Calculated properties

1. Ni2OS [P-6m2], at 10 GPa: AM05 (remark: doubtful) mean magnitude of the group velocity on the Fermi surface 2.524 10⁵ m/s
2. trimagnesium diarsenide [Pn3̄m, No. 224]: DFT-PBEsol average volume per atom 23.4 Å3/atom; vs experiment: volume 22.70 Å³/atom (diffraction)
3. calcium lead titanium oxide CaPbTi₂O₆ [Pmm2, No. 25]: DFT-PBE average volume per atom 13.6 Å3/atom
4. W₂S₃Se [P3m1, No. 156]: vdW-DF-C09 calculated direct band gap 1.527 eV
5. platinum nickel silicide PtNi₃Si₈ [R3̄m, No. 166]: DFT-PBE D(E) averaged from about 0.4 eV below to about 0.4 eV above E_F 0.299 states/eV per atom
6. InGa3As2Sb2 [Cmm2], +1% biaxial strain in the (001) plane: DFT-PBE largest In–ligand distance in the first coordination shell 2.799 Å, (001) out-of-plane strain -0.972 %
7. PbCdS2 [P3m1], at 3 GPa: DFT-PBE a-axis length 4.144 Å, lattice parameter c 7.713 Å, theoretical density 5.554 g/cm³, average nearest-neighbor distance 2.588 Å, minimum distance from S to its nearest neighbors 2.518 Å, largest S–ligand distance in the first coordination shell 2.748 Å
8. Mg₂AsI [R3m, No. 160], (0001) plane strained biaxially by -1.5%: DFT-PBEsol average volume per atom 30.6 Å3/atom